## ordered Sn₀.₅Ge₀.₅Te [R-3m]
r²SCAN results
calculated energy gap: 0.24 eV

## Ba₂BiTaO₆ [Pmm2], in the Pb₂BiTaO₆ lattice
PBE results
calculated energy gap: 1.63 eV
observed: Ba2BiTaO6 (R-3): band gap = 3.2 eV (film, 40 nm, optical absorption)

## H-LaBO₃ [P2₁/m]
HSE06 results
calculated energy gap: 6.26 eV

## In4AlP2Sb3 [Imm2], -0.5% biaxial strain in the (001) plane
SCAN results
remark: doubtful: the gap is so narrow that the bands may be crossed or inverted
calculated energy gap: 0.06 eV

## MgY₂S₄ [P-6m2]
LDA results
calculated energy gap: 1.60 eV
observed: MgY2S4 (monoclinic): band gap = 2.38 eV

## ordered In₀.₅Ga₀.₅AlO₃ [R3], +2% [0001] uniaxial strain
vdW-DF-cx results
calculated energy gap: 3.20 eV

## alpha-SnO [P4/nmm], +3.6% biaxial strain in the (001) plane
LDA results
calculated energy gap: 0.55 eV
observed: unstrained SnO (P4/nmm): band gap = 0.7 eV (indirect, optical absorption)

## Pd₄Ni₂Ge₃ [Amm2]
SCAN results
calculated energy gap: 0.00 eV

## Ge3Si7 [Imm2], +3% biaxial strain in the (001) plane, other dimensions held
revTPSS results
calculated energy gap: 0.32 eV
observed: Si0.7Ge0.3 (alloy, amorphous): optical gap = 1.5 eV (film, hydrogenated (a-SiGe:H), Tauc plot)

## ordered GeS₀.₅Se₀.₂₅Te₀.₂₅ [Cm], +3% [001] uniaxial strain
HSE06@PBE results
calculated energy gap: 0.44 eV

## ordered BeZn₀.₅Cd₀.₅O₂ [Pm], -1.5% strain along [100], no Poisson relaxation
HSE06@PBE results
calculated energy gap: 3.01 eV

## chalcopyrite InGaP2 [I-42d]
HSE06@PBE results
calculated energy gap: 1.95 eV
observed: Ga0.5In0.5P (alloy, F-43m): band gap = 1.9 eV (298 K, direct, random alloy (disordered Ga/In))

## VTa₂NbS₈ [Pmmm]
r²SCAN results
calculated energy gap: 0.00 eV

## monoclinic HfO₂ [P2₁/c], biaxial ε∥ = -1%, (010) plane
HSE06@PBE results
calculated energy gap: 5.92 eV
observed: unstrained HfO2 (P21/c): band gap = 5.9 eV

## ZrSe₂, two-dimensional structure, in the PtSe₂ lattice
PBEsol results
calculated energy gap: 0.19 eV

## ordered W₀.₂₅Mo₀.₇₅N [C2/m], -3% [010] uniaxial strain
r²SCAN results
calculated energy gap: 0.00 eV